Simulation summary

Formula, Space group, experimental value, Theory, Result
RuBe2, P63/mmc, "RuBe2 (phase not stated): band gap 0 eV (a metal, no gap)", DFT-r2SCAN, theoretical VBM–CBM gap 0.00 eV
Au3Li, "Pm-3m, #221", volume 15.68 Å³/atom (diffraction), DFT-r2SCAN, mean atomic volume 16.3 Å^3/atom
GaInO2, "R-3m, #166", -, r²SCANh, formation energy -1.66 eV per atom
Ba5Co5O14, P-3m1, -, DFT-r2SCAN, largest site-resolved magnetic moment 2.78 Bohr magnetons; volume magnetization μ_0M 0.39 T; E(lowest non-FM order) − E(FM) 1 meV per magnetic atom